1. Na2SrSbH (P4/mmm, tetragonal), cell parameters taken from Na2CaSbH: MN12-SX calculated smallest direct gap 1.787 eV
2. Zr3TiSe2Te6 (P2/m, monoclinic), (001) in-plane biaxial strain of -1%: r2SCAN+D3(BJ) density of states within about 0.4 eV of the Fermi level 0.297 states/eV per atom, energy relative to the unstrained cell 1.280 meV/atom, mean in-plane stress, positive in tension -0.689 GPa
3. Ba2Au (I4/mmm, tetragonal): GGA-PBEsol lowest optical phonon at the zone centre (negative if imaginary) 53.54 cm⁻¹
4. Sc2H2IBr3 (P3m1, trigonal): rVV10 mean electron mass 1.61 electron masses
5. SrCuGa (P4/nmm, tetragonal): r²SCAN volume 23.5 Å³ per atom
6. HfMnAu4 (P4/mmm, tetragonal), under 4 GPa: MACE-MPA-0 (machine-learned potential) (remark: without LO-TO splitting) top optical phonon 193 cm⁻¹
7. MgBe2SeS2 (Cc, monoclinic), uniaxial strain ε = +2.4% along [001]: r²SCAN calculated band gap 3.46 eV
8. Cs2CdSe2 (Ibam): GGA-PBEsol (remark: doubtful) hole mass (harmonic mean over directions) 1.421 m_e
9. ZnZrIrNi (F-43m, cubic): r2SCAN-L calculated band gap 0.00 eV
10. Y4Ga3Si (Cm, monoclinic): GGA-PBEsol (remark: doubtful: it relaxed to a cell whose proportions differ from the given one's by over 8%) volume 22.6 Å³ per atom
11. Sc3AsS2Se4 (Cm, monoclinic), uniaxial strain ε = +1.5% along [010]: rVV10 calculated smallest direct gap 0.985 eV
12. Mo3Co3Al2 (R32), at 8 GPa: HSE density of states within about 0.2 eV of the Fermi level 0.607 states/eV per atom
13. CsSnH (Ama2, orthorhombic): HSE calculated band gap 1.08 eV
14. Ba4ZnCd (Cmmm, orthorhombic), (001) in-plane biaxial strain of -3%: GGA-PBEsol (remark: without LO-TO splitting) top optical phonon 110 cm⁻¹
15. SrGe2BrCl5 (Cm, monoclinic): HSE (remark: doubtful: it includes the strain energy of another functional's geometry) energy of mixing from SrGe2Br6 and SrGe2Cl6 in the C2/m structure -13.00 meV/atom
16. Be2SnGeAs4 (I-4), -1% biaxial strain in the (001) plane: RS-DDH calculated smallest direct gap 1.467 eV
17. BiSbAlS4I (Cm): r2SCAN+rVV10 calculated smallest direct gap 1.670 eV
18. TaRhZn2 (P4mm, tetragonal): HSE energy of formation -0.36 eV per atom
19. PbO2 (Pnnm, orthorhombic), under 3 GPa: GGA-PBEsol (remark: without LO-TO splitting) top optical phonon 632 cm⁻¹ [measured: PbO2 (P42/mnm) at ambient pressure: highest zone-centre phonon = 653 cm⁻¹ (Raman)]
20. Na2InPS4 (I-42m): HSE (remark: doubtful: it includes the strain energy of another functional's geometry) energy of formation -0.74 eV per atom
21. CuInTe2 (R3m, rhombohedral): GGA-PBEsol volume 29.4 Å³ per atom [measured: CuInTe2 (I-42d): volume = 29.33 Å³/atom (diffraction)]
22. RbLiI2O6 (Pm): HSE mean distance from the Li site to its 12 nearest neighbours 3.181 Å
23. Ge2SiN4 (Imma), -0.75% biaxial strain in the (001) plane: PET-OMAD-S (machine-learned potential) energy relative to the unstrained cell 1.570 meV/atom, mean in-plane stress, positive in tension -3.580 GPa
24. Zr4Ta4Ag3Au (I4mm, tetragonal): PET-OMAD-S (machine-learned potential) bulk modulus 134 GPa